{"formula": "SrHg2Mg2", "sg": "I4/mmm, tetragonal", "xc": "hybrid DFT (HSE06)", "remark": "without LO-TO splitting", "ω_max(Γ) [cm⁻¹]": 231}
{"formula": "Sn4STe3", "sg": "R-3m, rhombohedral", "case": "+1% [11-20] uniaxial strain", "xc": "DFT (r2SCAN)", "remark": "without LO-TO splitting", "ω_max(Γ) [cm⁻¹]": 180}
{"formula": "KHg2InSe4", "sg": "I222, orthorhombic", "xc": "DFT (r2SCAN)", "remark": "without LO-TO splitting", "ω_max(Γ) [cm⁻¹]": 240}
{"formula": "Cu3Sn", "sg": "P63/mmc, hexagonal", "case": "shear strain of +1.5% between the [1-100] and [11-20] directions", "xc": "DFT (r2SCAN)", "remark": "without LO-TO splitting", "ω_max(Γ) [cm⁻¹]": 224}
{"formula": "AuCd-type MoPt", "xc": "PET-MAD-S 1.6 (machine-learned potential)", "remark": "without LO-TO splitting", "ω_max(Γ) [cm⁻¹]": 216}
{"formula": "TlNbO4", "sg": "P2/c, monoclinic", "xc": "HSE12s+SOC", "remark": "without LO-TO splitting", "ω_max(Γ) [cm⁻¹]": 823}
{"formula": "Fe3Si (triiron silicide)", "sg": "Fm-3m, cubic", "case": "-2.4% [001] uniaxial strain, lateral dimensions fixed", "xc": "hybrid DFT (HSE06)", "remark": "doubtful; without LO-TO splitting", "ω_max(Γ) [cm⁻¹]": 326}
{"formula": "CsMgBeBr5", "sg": "P1", "case": "on the lattice of CsMgBeCl5", "xc": "DFT (PBEsol)", "remark": "without LO-TO splitting", "ω_max(Γ) [cm⁻¹]": 557}
{"formula": "MgYNO", "sg": "P4/mmm, tetragonal", "xc": "DFT (PBEsol)", "remark": "without LO-TO splitting", "ω_max(Γ) [cm⁻¹]": 518}
{"formula": "Rh2AlSi2", "sg": "P-3m1, trigonal", "xc": "DFT (PBEsol)", "remark": "without LO-TO splitting", "ω_max(Γ) [cm⁻¹]": 381}
{"formula": "SrAl2O4 (strontium aluminate)", "sg": "Pnma, orthorhombic", "case": "in the CaAl2O4 lattice", "xc": "DFT (PBEsol)", "remark": "without LO-TO splitting", "ω_max(Γ) [cm⁻¹]": 796}
{"formula": "1T-manganese diselenide", "case": "(0001) in-plane biaxial strain of +2.25%, no out-of-plane cell relaxation", "xc": "r²SCAN+rVV10", "remark": "without LO-TO splitting", "ω_max(Γ) [cm⁻¹]": 278}
{"formula": "RbHgScF6", "sg": "P312, trigonal", "case": "-1.2% [11-20] uniaxial strain", "xc": "DFT (PBEsol)", "remark": "without LO-TO splitting", "ω_max(Γ) [cm⁻¹]": 470}
{"formula": "zinc-blende InSb", "sg": "F-43m", "xc": "DFT (PBEsol)", "remark": "without LO-TO splitting", "ω_max(Γ) [cm⁻¹]": 173, "observed": "highest zone-centre phonon = 179.6 cm⁻¹ (zincblende, 300 K, polarized micro-Raman)"}
{"formula": "AgCuGa2", "sg": "Pmm2, orthorhombic", "xc": "DFT (PBEsol)", "remark": "without LO-TO splitting", "ω_max(Γ) [cm⁻¹]": 208}
{"formula": "MgSnO3 (magnesium metastannate)", "sg": "P21/m, monoclinic", "xc": "DFT (PBEsol)", "remark": "without LO-TO splitting", "ω_max(Γ) [cm⁻¹]": 698}
{"formula": "CaVZnF6", "sg": "P312", "case": "+3.6% biaxial strain in the (0001) plane", "xc": "MACE-MPA-0 (machine-learned potential)", "remark": "without LO-TO splitting", "ω_max(Γ) [cm⁻¹]": 407}
{"formula": "TiCrNiAl", "sg": "F-43m", "xc": "PET-OMat-S (machine-learned potential)", "remark": "without LO-TO splitting", "ω_max(Γ) [cm⁻¹]": 316}
{"formula": "Ti6Al2O", "sg": "Fm-3m", "xc": "hybrid DFT (HSE06)", "remark": "without LO-TO splitting", "ω_max(Γ) [cm⁻¹]": 481}
{"formula": "MgCd2Se3", "sg": "P3m1, trigonal", "xc": "DFT (PBEsol)", "remark": "without LO-TO splitting", "ω_max(Γ) [cm⁻¹]": 308}
{"formula": "B1 scandium nitride", "case": "+4.5% [111] uniaxial strain, lateral dimensions fixed", "xc": "PET-MAD-S 1.6 (machine-learned potential)", "remark": "without LO-TO splitting", "ω_max(Γ) [cm⁻¹]": 318, "observed": "ScN (Fm-3m): highest zone-centre phonon = 340.7 cm⁻¹ (film, spectroscopic ellipsometry)"}
{"formula": "TiIr", "sg": "Cmcm, orthorhombic", "xc": "DFT (PBEsol)", "remark": "without LO-TO splitting", "ω_max(Γ) [cm⁻¹]": 303}
{"formula": "Zr5Ga", "sg": "Cmmm, orthorhombic", "xc": "DFT (PBEsol)", "remark": "without LO-TO splitting", "ω_max(Γ) [cm⁻¹]": 190}
{"formula": "In2O3 (indium oxide)", "sg": "Pbcn, orthorhombic", "case": "+3% (001) biaxial strain", "xc": "DFT (PBEsol)", "remark": "without LO-TO splitting", "ω_max(Γ) [cm⁻¹]": 596, "observed": "unstrained In2O3 (cubic bixbyite, Ia-3): highest zone-centre phonon = 628 cm⁻¹ (powder, 300 K, Raman scattering)"}
{"formula": "CsAgAsCl6", "sg": "C2", "case": "+1% uniaxial strain along [001]", "xc": "DFT (r2SCAN)", "remark": "without LO-TO splitting", "ω_max(Γ) [cm⁻¹]": 300}
{"formula": "Cd2Zn4Se3Te3", "sg": "P3m1", "xc": "Stillinger-Weber (force field)", "remark": "without LO-TO splitting", "ω_max(Γ) [cm⁻¹]": 310}
{"formula": "Rb2Ca2SbBi", "sg": "P4mm, tetragonal", "case": "+1.5% [100] uniaxial strain", "xc": "DFT (r2SCAN)", "remark": "without LO-TO splitting", "ω_max(Γ) [cm⁻¹]": 193}
{"formula": "Ti6ZnSb2", "sg": "P-62m, hexagonal", "xc": "PET-OMAD-S (machine-learned potential)", "remark": "without LO-TO splitting", "ω_max(Γ) [cm⁻¹]": 308}
{"formula": "W3Mo5", "sg": "C2", "xc": "EAM (force field)", "remark": "without LO-TO splitting", "ω_max(Γ) [cm⁻¹]": 278}
{"formula": "PbSe2 (lead diselenide)", "sg": "I4/mcm, tetragonal", "case": "+0.75% (001) biaxial strain", "xc": "DFT-LDA", "remark": "without LO-TO splitting", "ω_max(Γ) [cm⁻¹]": 258}
{"formula": "Cu2Si", "sg": "R-3m", "xc": "hybrid DFT (HSE06)", "remark": "without LO-TO splitting", "ω_max(Γ) [cm⁻¹]": 342}
{"formula": "ZrAgAl", "sg": "P-6m2, hexagonal", "case": "-0.75% [0001] uniaxial strain", "xc": "SOGGA", "remark": "without LO-TO splitting", "ω_max(Γ) [cm⁻¹]": 317}